DFT results

formula	space group	system	method	remark	phonon-limited basal-plane resistivity at 300 K [uOhm cm]	phonon-limited resistivity along the c axis at 300 K [uOhm cm]	electron-phonon coupling parameter	electronic mean free path at T = 300 K [nm]	experiment
AgSb$_{2}$	#164	-	PBEsol	-	13.69	15.37	0.717	7.544	-
HfIr$_{2}$Sc$_{2}$	#164	-	r2SCAN	-	16.52	14.71	0.280	9.502	-
AsIn$_{2}$N	#160	-	PBEsol	doubtful	56.35	113.5	0.297	8.449	-
MgLaPdAg	R3m	-	r2SCAN	-	17.70	46.14	0.407	7.336	-
delafossite CoO$_{2}$Pd	#166	-	PBEsol	-	3.008	444.4	0.053	47.92	resistivity = 3.1 μΩ cm (delafossite 3R, in the basal plane, 295 K, four-wire transport on focused-ion-beam-patterned crystal), resistivity = 1070 μΩ cm (single crystal, along c, 300 K)
AgAuMg$_{2}$	#123	-	r2SCAN	-	5.011	5.088	0.298	20.02	-
AgAl$_{2}$Ru$_{3}$Ti$_{2}$	#119	-	r2SCAN	-	21.05	62.50	0.226	7.793	-
CHf$_{2}$S	#166	-	r2SCAN	-	25.17	167.4	0.382	8.467	-
Al$_{8}$YZr$_{3}$	#156	-	r2SCAN	-	31.23	34.36	0.167	9.261	-
B$_{2}$CLuNi$_{2}$	#139	+1.5% [001] uniaxial strain	r2SCAN	-	46.73	45.93	1.252	2.684	unstrained B2CLuNi2 (I4/mmm): resistivity = 46.8 μΩ cm (single crystal, in the basal plane, 295 K, in-plane resistivity), resistivity = 36 μΩ cm (single crystal, 300 K, dc transport), electron–phonon coupling constant = 1.14 (single crystal, by McMillan's formula, from Tc and the Debye temperature)
MgLa2	I4/mmm	-	PBEsol	-	55.93	95.01	1.036	1.957	-
C$_{2}$GeTi$_{3}$ MAX phase	-	+0.8% biaxial strain parallel to (0001)	r2SCAN	-	15.75	21.65	0.276	9.643	unstrained C2GeTi3 (MAX phase, P63/mmc): resistivity = 28 μΩ cm (300 K, residual resistivity ratio 5.6)
AlC$_{2}$Nb$_{3}$	#194	-	r2SCAN	-	50.83	85.94	0.423	5.883	-
Zr3C2	R-3m	on the lattice of Ta3C2	r2SCAN	-	17.83	17.29	0.203	11.86	-
AgBaGeMg$_{2}$	#107	-	r2SCAN	-	23.94	21.31	0.300	8.879	-
CHfNV	#187	-	r2SCAN	doubtful	50.69	57.69	0.163	11.06	-
AgAu$_{2}$In$_{3}$	#160	-	r2SCAN	-	7.994	10.65	0.389	14.73	-
CGe$_{5}$	#156	-	PBEsol	doubtful	47.11	350.5	0.167	19.37	-
CaY2InO	P4/mmm	-	r2SCAN	-	25.90	38.90	0.209	9.033	-
InNSc$_{2}$	#194	with the lattice vectors of Y$_{2}$InN	PBEsol	-	31.60	171.3	0.514	3.583	-
Ag$_{2}$BaLaSb$_{2}$	#164	-	r2SCAN	-	85.56	941.7	0.524	2.789	-
NbRu$_{7}$	#187	-	r2SCAN	-	13.39	36.37	0.783	5.132	-
BaLaSn$_{2}$Zn$_{2}$	#164	with the lattice vectors of BaSrZn$_{2}$Sn$_{2}$	PBEsol	-	70.98	1008	0.428	3.499	-
Mo$_{2}$Zr$_{3}$	#166	-	r2SCAN	-	68.06	38.86	0.787	2.616	-